{"compound": "HgZn3S4", "space_group": "I-42m", "method": "DFT-HSE06", "calculated Eg^dir [eV]": 2.43}
{"compound": "hexagonal gallium monotelluride", "space_group": "P63/mmc", "method": "DFT-HSE06", "calculated Eg^dir [eV]": 1.58, "calculated Eg^SOC [eV]": 1.04, "observed": "GaTe (P63/mmc): smallest direct gap = 1.45 eV (film, optical transmission)"}
{"compound": "indium(II) selenide", "space_group": "Pnnm", "method": "DFT-HSE06", "calculated Eg^dir [eV]": 2.05, "density ρ [g/cm3]": 5.70, "energy above the convex hull of competing phases [meV/atom]": 47, "observed": "InSe (layered): smallest direct gap = 1.42 eV (optical); InSe (rhombohedral, R3m): density = 5.53 g/cm³"}
{"compound": "Sr4Sb2Te", "space_group": "I-42d", "method": "DFT-HSE06", "calculated Eg^dir [eV]": 2.00, "calculated Eg^SOC [eV]": 1.77}
{"compound": "KCu2PSe4", "space_group": "P213", "method": "DFT-HSE06", "calculated Eg^dir [eV]": 1.81}
{"compound": "HfSnO4", "space_group": "Cmmm", "method": "DFT-HSE06", "calculated Eg^dir [eV]": 4.12, "calculated Eg^SOC [eV]": 4.12}
{"compound": "silver iron disulfide", "space_group": "I-42d", "method": "DFT-HSE06", "calculated Eg^dir [eV]": 2.12, "calculated Eg^SOC [eV]": 1.87, "observed": "AgFeS2 (I-42d): band gap = 0.88 eV (nanostructure, optical measurements on nanowire ensembles)"}
{"compound": "spinel Sn3N4", "space_group": "Fd-3m", "method": "DFT-r2SCAN", "calculated Eg^dir [eV]": 0.91, "observed": "band gap = 1.6 eV (γ, spinel, direct, approximate)"}
{"compound": "barium nickel diphosphate", "space_group": "P-1", "method": "r2SCAN+U", "calculated Eg^dir [eV]": 3.91, "calculated Eg^SOC [eV]": 3.91}
{"compound": "KScSe2", "space_group": "P63/mmc", "method": "DFT-r2SCAN", "calculated Eg^dir [eV]": 2.39}
{"compound": "titanium(IV) oxide", "space_group": "Pbcn", "method": "DFT-HSE06", "calculated Eg^dir [eV]": 3.54, "observed": "TiO2 (anatase, I41/amd): smallest direct gap = 3.5 eV"}
{"compound": "molybdic anhydride", "space_group": "I-42d", "method": "DFT-HSE06", "calculated Eg^dir [eV]": 3.90, "observed": "MoO3 (orthorhombic alpha-MoO3, Pnma): smallest direct gap = 3.2 eV (nanostructure, diffuse reflectance spectroscopy)"}
{"compound": "BaCa2(AsO4)2", "space_group": "R-3", "method": "DFT-HSE06", "calculated Eg^dir [eV]": 6.15, "calculated Eg^SOC [eV]": 6.01, "density ρ [g/cm3]": 4.64, "energy above the convex hull of competing phases [meV/atom]": 29}
{"compound": "Cu2GeS3", "space_group": "Cmc21", "method": "DFT-HSE06", "calculated Eg^dir [eV]": 0.54, "calculated Eg^SOC [eV]": 0.54, "density ρ [g/cm3]": 4.39, "energy above the convex hull of competing phases [meV/atom]": 21, "observed": "Cu2GeS3 (Cc): band gap = 1.59 eV (exciton photoluminescence); Cu2GeS3 (low-temperature): density = 4.46 g/cm³"}
{"compound": "Zn2GeSiAs4", "space_group": "I-42m", "method": "DFT-HSE06", "calculated Eg^dir [eV]": 0.61, "calculated Eg^SOC [eV]": 0.37}
{"compound": "LiSc2HfTiN5", "space_group": "P41", "method": "DFT-HSE06", "calculated Eg^dir [eV]": 1.98, "density ρ [g/cm3]": 6.06, "energy above the convex hull of competing phases [meV/atom]": 29}